{"compound": "EuV(PO4)2", "space_group": "C2/m", "method": "HSE06", "maximum absolute site-projected moment within Eu spheres [μ_B]": 6.13, "maximum absolute site-projected moment within V spheres [μ_B]": 1.36}
{"compound": "Na2CePaS4", "space_group": "P2/m", "method": "r²SCAN", "electronic density of states N(E_F) with SO coupling [per eV per atom]": 0.39}
{"compound": "UCI", "space_group": "C2/m", "method": "r²SCAN+rVV10", "density of states at the Fermi level [per eV per atom]": 0.29}
{"compound": "Zr2V2Ru", "space_group": "I4/mmm", "method": "r²SCAN", "E_f [eV atom⁻¹]": -0.3}
{"compound": "La12Cu5Sn", "space_group": "Immm", "method": "r²SCAN", "NN Cu–Cu separation [Å]": 2.60, "nearest-neighbour bond length d(La–Cu) [Å]": 2.97, "nearest-neighbour bond length d(La–Sn) [Å]": 3.48}
{"compound": "NaCeIn2Br6", "space_group": "R3", "method": "r²SCAN+U", "separation of the two highest valence bands in the VBM spin channel [eV]": 0.46, "absolute energy difference between the majority- and minority-spin VBMs [eV]": 0.46}
{"compound": "Fr2KInBr6", "space_group": "Fm-3m", "method": "r²SCAN+rVV10", "distance to the convex hull [meV/atom]": 8, "D_calc [g/cc]": 4.75, "SOC-corrected formation energy [eV atom⁻¹]": -1.641}
{"compound": "Ti2VPtC", "space_group": "P4/mmm", "method": "r²SCAN", "E_f [eV atom⁻¹]": -0.8}
{"compound": "cobalt disulfide", "space_group": "Pnma", "method": "r²SCAN", "V/N [Å^3/atom]": 15, "expt.": "CoS2 (Pa-3): volume 14.16 Å³/atom (295 K, diffraction)"}
{"compound": "NiPdPt2", "space_group": "P4/mmm", "method": "r²SCAN", "electronic density of states N(E_F) with SO coupling [per eV per atom]": 0.76}
{"compound": "chalcopyrite BeSnAs2", "method": "r²SCAN", "electron mass m* in the basal (ab) plane [mₑ]": 0.24, "effective mass of electrons along the crystallographic c axis [mₑ]": 1.4}
{"compound": "Ti3Rh2Pt", "space_group": "Cmmm", "method": "r²SCAN", "density of states at the Fermi level [per eV per atom]": 0.86}
{"compound": "Ba3Pd3Ga", "space_group": "C2/m", "method": "r²SCAN", "average Bader charge of Ba [e]": 1.15, "average Bader charge of Pd [e]": -1.14, "average Bader charge of Ga [e]": -0.05}
{"compound": "PtIn5", "space_group": "I4/mcm", "method": "r²SCAN", "5d-projected local density of states at the Fermi level per eV per platinum atom": 0.12, "5s-projected local density of states at the Fermi level per eV per indium atom": 0.058, "5p-projected local density of states at the Fermi level per eV per indium atom": 0.12}
{"compound": "KErO2", "space_group": "R-3m", "method": "r²SCAN", "remark": "4f levels left out", "first-order pressure coefficient of the electronic gap [meV/GPa]": 0.9, "computed derivative of the band gap with respect to ln V [eV]": -0.08, "bulk modulus −V(∂P/∂V) [GPa]": 92.9}
{"compound": "Cs2PbICl3", "space_group": "I4mm", "method": "HSE06", "computed energy gap [eV]": 3.3}